Ca6 Cl1 I2 N3 [No. 164]; DFT-r2SCAN; lattice thermal conductivity along a at 300 K by the Boltzmann equation in r2SCAN: 4.96 W/(m K); lattice thermal conductivity along b at 300 K by the Boltzmann equation in r2SCAN: 4.96 W/(m K); lattice thermal conductivity along c at 300 K by the Boltzmann equation in r2SCAN: 1.42 W/(m K); free path beyond which half of the heat is carried at 300 K by the Boltzmann equation in r2SCAN: 9.3 nm; mean lattice thermal conductivity with one isotope of each element at 300 K by the Boltzmann equation in r2SCAN: 3.81 W/(m K); share of the heat-carrying phonons' scattering that is by four-phonon collisions at 300 K by the Boltzmann equation in r2SCAN: 7.0 %
MgCd3Te4 [P-43m]; r2SCAN+rVV10; lattice thermal conductivity along a at 300 K by the Boltzmann equation in r2SCAN: 4.19 W/(m K); lattice thermal conductivity along b at 300 K by the Boltzmann equation in r2SCAN: 4.19 W/(m K); lattice thermal conductivity along c at 300 K by the Boltzmann equation in r2SCAN: 4.19 W/(m K); free path beyond which half of the heat is carried at 300 K by the Boltzmann equation in r2SCAN: 129.5 nm; mean lattice thermal conductivity with one isotope of each element at 300 K by the Boltzmann equation in r2SCAN: 4.24 W/(m K); share of the heat-carrying phonons' scattering that is by four-phonon collisions at 300 K by the Boltzmann equation in r2SCAN: 30.0 %
chalcopyrite CdGeP2 [I-42d]; r2SCAN+rVV10; lattice thermal conductivity along a at 300 K by the Boltzmann equation in r2SCAN: 14.24 W/(m K); lattice thermal conductivity along b at 300 K by the Boltzmann equation in r2SCAN: 14.24 W/(m K); lattice thermal conductivity along c at 300 K by the Boltzmann equation in r2SCAN: 13.61 W/(m K); free path beyond which half of the heat is carried at 300 K by the Boltzmann equation in r2SCAN: 324.5 nm; mean lattice thermal conductivity with one isotope of each element at 300 K by the Boltzmann equation in r2SCAN: 14.55 W/(m K); share of the heat-carrying phonons' scattering that is by four-phonon collisions at 300 K by the Boltzmann equation in r2SCAN: 12.4 %; vs experimental value: thermal conductivity = 0.11 W/(cm K), or 11 W/(m K) (polycrystal, 298.2 K, n-type, stoichiometric), thermal conductivity = 11 W/(m K) (298 K)
Ba3Sc2WO9 [P-3m1]; DFT-r2SCAN; lattice thermal conductivity along a at 300 K by the Boltzmann equation in r2SCAN: 5.12 W/(m K); lattice thermal conductivity along b at 300 K by the Boltzmann equation in r2SCAN: 5.12 W/(m K); lattice thermal conductivity along c at 300 K by the Boltzmann equation in r2SCAN: 5.29 W/(m K); free path beyond which half of the heat is carried at 300 K by the Boltzmann equation in r2SCAN: 24.1 nm; mean lattice thermal conductivity with one isotope of each element at 300 K by the Boltzmann equation in r2SCAN: 5.19 W/(m K); share of the heat-carrying phonons' scattering that is by four-phonon collisions at 300 K by the Boltzmann equation in r2SCAN: 8.2 %
Ba3Ga4O9 [P-1]; DFT-r2SCAN; lattice thermal conductivity along a at 300 K by the Boltzmann equation in r2SCAN: 1.40 W/(m K); lattice thermal conductivity along b at 300 K by the Boltzmann equation in r2SCAN: 1.52 W/(m K); lattice thermal conductivity along c at 300 K by the Boltzmann equation in r2SCAN: 1.57 W/(m K); free path beyond which half of the heat is carried at 300 K by the Boltzmann equation in r2SCAN: 19.9 nm; mean lattice thermal conductivity with one isotope of each element at 300 K by the Boltzmann equation in r2SCAN: 1.51 W/(m K); share of the heat-carrying phonons' scattering that is by four-phonon collisions at 300 K by the Boltzmann equation in r2SCAN: 25.8 %
F1 La1 Po1 [No. 194]; DFT-r2SCAN; lattice thermal conductivity along a at 300 K by the Boltzmann equation in r2SCAN: 2.91 W/(m K); lattice thermal conductivity along b at 300 K by the Boltzmann equation in r2SCAN: 2.91 W/(m K); lattice thermal conductivity along c at 300 K by the Boltzmann equation in r2SCAN: 3.34 W/(m K); free path beyond which half of the heat is carried at 300 K by the Boltzmann equation in r2SCAN: 15.4 nm; mean lattice thermal conductivity with one isotope of each element at 300 K by the Boltzmann equation in r2SCAN: 3.05 W/(m K); share of the heat-carrying phonons' scattering that is by four-phonon collisions at 300 K by the Boltzmann equation in r2SCAN: 10.9 %
PbCu2CdSeS3 [Cm]; DFT-r2SCAN (remark: without scattering by electrons; metallic, and in good metals electrons carry most of the heat; the lattice part leaves out scattering by electrons, so may be too high); lattice thermal conductivity along a at 300 K by the Boltzmann equation in r2SCAN: 5.31 W/(m K); lattice thermal conductivity along b at 300 K by the Boltzmann equation in r2SCAN: 4.67 W/(m K); lattice thermal conductivity along c at 300 K by the Boltzmann equation in r2SCAN: 4.24 W/(m K); mean lattice thermal conductivity with one isotope of each element at 300 K by the Boltzmann equation in r2SCAN: 4.54 W/(m K); lattice thermal conductivity in its best direction at 300 K by the Boltzmann equation in r2SCAN: 5.31 W/(m K)
Li1 Sb1 Zn1 [No. 186]; r2SCAN+rVV10; lattice thermal conductivity along a at 300 K by the Boltzmann equation in r2SCAN: 2.20 W/(m K); lattice thermal conductivity along b at 300 K by the Boltzmann equation in r2SCAN: 2.20 W/(m K); lattice thermal conductivity along c at 300 K by the Boltzmann equation in r2SCAN: 2.69 W/(m K); free path beyond which half of the heat is carried at 300 K by the Boltzmann equation in r2SCAN: 12.5 nm; mean lattice thermal conductivity with one isotope of each element at 300 K by the Boltzmann equation in r2SCAN: 2.38 W/(m K); share of the heat-carrying phonons' scattering that is by four-phonon collisions at 300 K by the Boltzmann equation in r2SCAN: 17.7 %
Cd5 Ga2 Se8 [No. 119]; r2SCAN+rVV10; lattice thermal conductivity along a at 300 K by the Boltzmann equation in r2SCAN: 3.09 W/(m K); lattice thermal conductivity along b at 300 K by the Boltzmann equation in r2SCAN: 3.09 W/(m K); lattice thermal conductivity along c at 300 K by the Boltzmann equation in r2SCAN: 3.72 W/(m K); free path beyond which half of the heat is carried at 300 K by the Boltzmann equation in r2SCAN: 76.5 nm; mean lattice thermal conductivity with one isotope of each element at 300 K by the Boltzmann equation in r2SCAN: 3.35 W/(m K); share of the heat-carrying phonons' scattering that is by four-phonon collisions at 300 K by the Boltzmann equation in r2SCAN: 16.0 %
Lu2 Mo1 O6 [No. 15]; DFT-r2SCAN; lattice thermal conductivity along a at 300 K by the Boltzmann equation in r2SCAN: 2.42 W/(m K); lattice thermal conductivity along b at 300 K by the Boltzmann equation in r2SCAN: 2.21 W/(m K); lattice thermal conductivity along c at 300 K by the Boltzmann equation in r2SCAN: 3.03 W/(m K); free path beyond which half of the heat is carried at 300 K by the Boltzmann equation in r2SCAN: 18.5 nm; mean lattice thermal conductivity with one isotope of each element at 300 K by the Boltzmann equation in r2SCAN: 2.60 W/(m K); share of the heat-carrying phonons' scattering that is by four-phonon collisions at 300 K by the Boltzmann equation in r2SCAN: 6.0 %
CdSb2 [I4122]; r2SCAN+rVV10; lattice thermal conductivity along a at 300 K by the Boltzmann equation in r2SCAN: 1.33 W/(m K); lattice thermal conductivity along b at 300 K by the Boltzmann equation in r2SCAN: 1.33 W/(m K); lattice thermal conductivity along c at 300 K by the Boltzmann equation in r2SCAN: 2.50 W/(m K); free path beyond which half of the heat is carried at 300 K by the Boltzmann equation in r2SCAN: 43.8 nm; mean lattice thermal conductivity with one isotope of each element at 300 K by the Boltzmann equation in r2SCAN: 1.73 W/(m K); share of the heat-carrying phonons' scattering that is by four-phonon collisions at 300 K by the Boltzmann equation in r2SCAN: 15.0 %
BaSF [C2/m]; DFT-r2SCAN; lattice thermal conductivity along a at 300 K by the Boltzmann equation in r2SCAN: 3.07 W/(m K); lattice thermal conductivity along b at 300 K by the Boltzmann equation in r2SCAN: 3.16 W/(m K); lattice thermal conductivity along c at 300 K by the Boltzmann equation in r2SCAN: 2.37 W/(m K); free path beyond which half of the heat is carried at 300 K by the Boltzmann equation in r2SCAN: 15.7 nm; mean lattice thermal conductivity with one isotope of each element at 300 K by the Boltzmann equation in r2SCAN: 2.82 W/(m K); share of the heat-carrying phonons' scattering that is by four-phonon collisions at 300 K by the Boltzmann equation in r2SCAN: 8.2 %
Ba1 Cu2 Ge1 S4 [No. 152]; DFT-r2SCAN; lattice thermal conductivity along a at 300 K by the Boltzmann equation in r2SCAN: 1.84 W/(m K); lattice thermal conductivity along b at 300 K by the Boltzmann equation in r2SCAN: 1.84 W/(m K); lattice thermal conductivity along c at 300 K by the Boltzmann equation in r2SCAN: 1.71 W/(m K); free path beyond which half of the heat is carried at 300 K by the Boltzmann equation in r2SCAN: 58.0 nm; mean lattice thermal conductivity with one isotope of each element at 300 K by the Boltzmann equation in r2SCAN: 1.80 W/(m K); share of the heat-carrying phonons' scattering that is by four-phonon collisions at 300 K by the Boltzmann equation in r2SCAN: 8.0 %
Ag1 O8 Ta3 [No. 72]; DFT-r2SCAN; lattice thermal conductivity along a at 300 K by the Boltzmann equation in r2SCAN: 3.67 W/(m K); lattice thermal conductivity along b at 300 K by the Boltzmann equation in r2SCAN: 2.63 W/(m K); lattice thermal conductivity along c at 300 K by the Boltzmann equation in r2SCAN: 2.81 W/(m K); free path beyond which half of the heat is carried at 300 K by the Boltzmann equation in r2SCAN: 3.6 nm; mean lattice thermal conductivity with one isotope of each element at 300 K by the Boltzmann equation in r2SCAN: 3.04 W/(m K); share of the heat-carrying phonons' scattering that is by four-phonon collisions at 300 K by the Boltzmann equation in r2SCAN: 12.3 %
BeO [P42/mnm]; DFT-r2SCAN; lattice thermal conductivity along a at 300 K by the Boltzmann equation in r2SCAN: 160.80 W/(m K); lattice thermal conductivity along b at 300 K by the Boltzmann equation in r2SCAN: 160.80 W/(m K); lattice thermal conductivity along c at 300 K by the Boltzmann equation in r2SCAN: 296.65 W/(m K); free path beyond which half of the heat is carried at 300 K by the Boltzmann equation in r2SCAN: 106.7 nm; mean lattice thermal conductivity with one isotope of each element at 300 K by the Boltzmann equation in r2SCAN: 207.76 W/(m K); share of the heat-carrying phonons' scattering that is by four-phonon collisions at 300 K by the Boltzmann equation in r2SCAN: 4.3 %; vs experimental value: BeO (P63mc): thermal conductivity = 250 W/(m K) (substrate); BeO (bromellite, P63mc): thermal conductivity = 370 W/(m K) (in the basal plane)
In1 Nd3 S6 [No. 58]; r2SCAN+rVV10; lattice thermal conductivity along a at 300 K by the Boltzmann equation in r2SCAN: 1.22 W/(m K); lattice thermal conductivity along b at 300 K by the Boltzmann equation in r2SCAN: 1.30 W/(m K); lattice thermal conductivity along c at 300 K by the Boltzmann equation in r2SCAN: 2.99 W/(m K); free path beyond which half of the heat is carried at 300 K by the Boltzmann equation in r2SCAN: 13.7 nm; mean lattice thermal conductivity with one isotope of each element at 300 K by the Boltzmann equation in r2SCAN: 1.85 W/(m K); share of the heat-carrying phonons' scattering that is by four-phonon collisions at 300 K by the Boltzmann equation in r2SCAN: 8.6 %
chalcopyrite CuAlSe2; DFT-r2SCAN; lattice thermal conductivity along a at 300 K by the Boltzmann equation in r2SCAN: 5.46 W/(m K); lattice thermal conductivity along b at 300 K by the Boltzmann equation in r2SCAN: 5.46 W/(m K); lattice thermal conductivity along c at 300 K by the Boltzmann equation in r2SCAN: 6.00 W/(m K); free path beyond which half of the heat is carried at 300 K by the Boltzmann equation in r2SCAN: 134.2 nm; mean lattice thermal conductivity with one isotope of each element at 300 K by the Boltzmann equation in r2SCAN: 5.68 W/(m K); share of the heat-carrying phonons' scattering that is by four-phonon collisions at 300 K by the Boltzmann equation in r2SCAN: 15.9 %
SbS2 [P21]; r2SCAN+rVV10; lattice thermal conductivity along a at 300 K by the Boltzmann equation in r2SCAN: 1.18 W/(m K); lattice thermal conductivity along b at 300 K by the Boltzmann equation in r2SCAN: 0.99 W/(m K); lattice thermal conductivity along c at 300 K by the Boltzmann equation in r2SCAN: 1.86 W/(m K); free path beyond which half of the heat is carried at 300 K by the Boltzmann equation in r2SCAN: 28.7 nm; mean lattice thermal conductivity with one isotope of each element at 300 K by the Boltzmann equation in r2SCAN: 1.34 W/(m K); share of the heat-carrying phonons' scattering that is by four-phonon collisions at 300 K by the Boltzmann equation in r2SCAN: 8.0 %
CaFe2O4-type SrY2O4; DFT-r2SCAN; lattice thermal conductivity along a at 300 K by the Boltzmann equation in r2SCAN: 3.10 W/(m K); lattice thermal conductivity along b at 300 K by the Boltzmann equation in r2SCAN: 7.11 W/(m K); lattice thermal conductivity along c at 300 K by the Boltzmann equation in r2SCAN: 2.92 W/(m K); free path beyond which half of the heat is carried at 300 K by the Boltzmann equation in r2SCAN: 20.2 nm; mean lattice thermal conductivity with one isotope of each element at 300 K by the Boltzmann equation in r2SCAN: 4.39 W/(m K); share of the heat-carrying phonons' scattering that is by four-phonon collisions at 300 K by the Boltzmann equation in r2SCAN: 11.5 %; vs experimental value: thermal conductivity = 7.6 W/(m K) (polycrystal, 300 K, 98.8% dense, laser flash), thermal conductivity = 7.6 W/(m K) (polycrystal, 99% dense, 300 K, laser flash with DSC heat capacity)
S1 Sb2 Te2 [No. 166]; r2SCAN+D4; lattice thermal conductivity along a at 300 K by the Boltzmann equation in r2SCAN: 1.87 W/(m K); lattice thermal conductivity along b at 300 K by the Boltzmann equation in r2SCAN: 1.87 W/(m K); lattice thermal conductivity along c at 300 K by the Boltzmann equation in r2SCAN: 0.53 W/(m K); share of the heat-carrying phonons' scattering that is by four-phonon collisions at 300 K by the Boltzmann equation in r2SCAN: 14.9 %; free path beyond which half of the heat is carried at 300 K by the Boltzmann equation in r2SCAN: 19.7 nm; mean lattice thermal conductivity with one isotope of each element at 300 K by the Boltzmann equation in r2SCAN: 1.43 W/(m K)
As1 Mg1 P1 Si1 [No. 24]; DFT-r2SCAN; lattice thermal conductivity along a at 300 K by the Boltzmann equation in r2SCAN: 17.40 W/(m K); lattice thermal conductivity along b at 300 K by the Boltzmann equation in r2SCAN: 19.09 W/(m K); lattice thermal conductivity along c at 300 K by the Boltzmann equation in r2SCAN: 16.39 W/(m K); free path beyond which half of the heat is carried at 300 K by the Boltzmann equation in r2SCAN: 199.7 nm; mean lattice thermal conductivity with one isotope of each element at 300 K by the Boltzmann equation in r2SCAN: 17.88 W/(m K); share of the heat-carrying phonons' scattering that is by four-phonon collisions at 300 K by the Boltzmann equation in r2SCAN: 7.2 %
In1 K1 Te2 [No. 140]; DFT-r2SCAN; lattice thermal conductivity along a at 300 K by the Boltzmann equation in r2SCAN: 0.75 W/(m K); lattice thermal conductivity along b at 300 K by the Boltzmann equation in r2SCAN: 0.75 W/(m K); lattice thermal conductivity along c at 300 K by the Boltzmann equation in r2SCAN: 2.60 W/(m K); free path beyond which half of the heat is carried at 300 K by the Boltzmann equation in r2SCAN: 16.1 nm; mean lattice thermal conductivity with one isotope of each element at 300 K by the Boltzmann equation in r2SCAN: 1.38 W/(m K); share of the heat-carrying phonons' scattering that is by four-phonon collisions at 300 K by the Boltzmann equation in r2SCAN: 16.3 %
In1 Mg2 N4 P1 [No. 31]; DFT-r2SCAN; lattice thermal conductivity along a at 300 K by the Boltzmann equation in r2SCAN: 33.16 W/(m K); lattice thermal conductivity along b at 300 K by the Boltzmann equation in r2SCAN: 25.15 W/(m K); lattice thermal conductivity along c at 300 K by the Boltzmann equation in r2SCAN: 33.76 W/(m K); free path beyond which half of the heat is carried at 300 K by the Boltzmann equation in r2SCAN: 361.1 nm; mean lattice thermal conductivity with one isotope of each element at 300 K by the Boltzmann equation in r2SCAN: 31.23 W/(m K); share of the heat-carrying phonons' scattering that is by four-phonon collisions at 300 K by the Boltzmann equation in r2SCAN: 2.1 %
Ge3 P4 [No. 215]; DFT-r2SCAN; lattice thermal conductivity along a at 300 K by the Boltzmann equation in r2SCAN: 24.62 W/(m K); lattice thermal conductivity along b at 300 K by the Boltzmann equation in r2SCAN: 24.62 W/(m K); lattice thermal conductivity along c at 300 K by the Boltzmann equation in r2SCAN: 24.62 W/(m K); free path beyond which half of the heat is carried at 300 K by the Boltzmann equation in r2SCAN: 102.7 nm; mean lattice thermal conductivity with one isotope of each element at 300 K by the Boltzmann equation in r2SCAN: 29.90 W/(m K); share of the heat-carrying phonons' scattering that is by four-phonon collisions at 300 K by the Boltzmann equation in r2SCAN: 6.8 %